DFT results

TaTiSi2, (100) film, about 7 Å thick (on the ordered crystal's own axes) by PBEsol => calculated E_g 0.00 eV
tetragonal SiS2 (I-42d) by PBEsol => calculated E_g 3.17 eV
Ag2Cd (#71) by r2SCAN => calculated E_g 0.00 eV
Al, slab cut parallel to the (001) plane, t ≈ 10 Å, outermost Al atoms replaced with In by LDA => calculated E_g 0.00 eV
Al2Ba4NbO12Ta (#139) by PBEsol => calculated E_g 0.57 eV
Sb2Se2Te (R-3m), sheet, 2 layers by PBE0@PBE => calculated E_g 1.20 eV
HfO2 (#29) by HSE06@PBE => calculated E_g 6.27 eV [experiment: HfO2 (monoclinic, P21/c): band gap 5.54 eV (single crystal, optical measurement quoted from earlier work)]
O4PaY(110) slab (#141), slab thickness = 7.5 Å by r2SCAN0 => calculated E_g 5.57 eV
stranskiite (As2CuO8Zn2), (001)-oriented surface, slab thickness = 12.6 Å by PBEsol0 => calculated E_g 4.59 eV
MgO4Zn3 (#221) by HSE06 => calculated E_g 2.97 eV [experiment: Mg0.25Zn0.75O (alloy, wurtzite, P63mc): band gap 3.8 eV (film, 300 K, optical absorption)]
antifluorite Li2O(111) slab, slab thickness = 13.2 Å by LDA => calculated E_g 3.41 eV [experiment: bulk Li2O (Fm-3m): optical gap 6.6 eV (optical absorption)]
WMoSe4 (Pmmn), sheet, 2 layers by HSEsol => calculated E_g 1.68 eV [experiment: Mo0.5W0.5Se2 (monolayer, P63/mmc): optical gap 1.63 eV (monolayer, 12 K, photoluminescence)]
Y2Al3In3N8 (R-3m) by HSE06 => calculated E_g 2.33 eV
SrCd2P2 (P-3m1), (0001) surface, 22.0 Å film by PBE => calculated E_g 0.70 eV [experiment: SrCd2P2 (P-3m1): band gap 1.29 eV (a direct gap, at 298 K, by photoluminescence, on a powder)]
H6MgSr2(10-10) slab (#164), slab thickness = 14.1 Å by PBE0@PBE => calculated E_g 3.13 eV
Au3In (Pmmn), (100) surface, 9.4 Å film by PW91 => calculated E_g 0.00 eV
NbO4Y (#4) by PBE => calculated E_g 2.87 eV [experiment: NbO4Y (monoclinic fergusonite, C2/c): band gap 4.55 eV (powder, UV-vis diffuse reflectance)]
BeCdO2 (Pmn21) by PBEsol => calculated E_g 0.91 eV
Al4HgNi(11-20) slab (#166), slab thickness = 6.2 Å by LDA => calculated E_g 0.00 eV
Ag3Sn, slab cut parallel to the (100) plane, t ≈ 7 Å, outermost Ag atoms replaced with Cu by LDA => calculated E_g 0.00 eV
Ga2In2SSeTe2, nanosheet by HSE06@PBE => calculated E_g 2.17 eV
wurtzite OZn(10-10) slab (#186), slab thickness = 8.4 Å by HSE06@PBE => calculated E_g 2.67 eV [experiment: bulk OZn (hexagonal, P63mc): band gap 3.3 eV]
orthorhombic tridymite (O2Si) (#20) by HSE06@PBE => calculated E_g 7.42 eV [experiment: O2Si (quartz, P3121): band gap 9.0 eV (approximate)]
mohite (Cu2S3Sn), (010)-oriented surface, slab thickness = 11.4 Å by PBEsol (remark: doubtful: the gap is so narrow that the bands may be crossed or inverted) => calculated E_g 0.11 eV
ZrTiO4 (C2/m), (110) surface, 11.0 Å film by LDA => calculated E_g 3.20 eV [experiment: bulk ZrTiO4 (alloy, Pbcn): band gap 3.65 eV (diffuse reflectance at room temperature)]
HgTiN2 (P3m1), (11-20) surface, 3.4 Å film by HSE06 => calculated E_g 2.68 eV
S2SiSnTe2 (#6), nanosheet, N = 2 layers by LDA => calculated E_g 0.00 eV
Cl4Nb (#12) by GW (G0W0 from PBE) => calculated E_g 2.23 eV
S2TeZr3 (#155) by r2SCAN => calculated E_g 0.00 eV
CdHgTe2 (#115) by HSE06 => calculated E_g 0.60 eV
chalcopyrite AgGaS2 (I-42d), (110) surface, 10.2 Å film by HSE06+D3(BJ)-ATM => calculated E_g 2.65 eV [experiment: bulk AgGaS2 (I-42d): band gap 2.6 eV]
CrMoSi2(001) slab (#4), slab thickness = 9.4 Å by RPBE (remark: doubtful) => calculated E_g 0.00 eV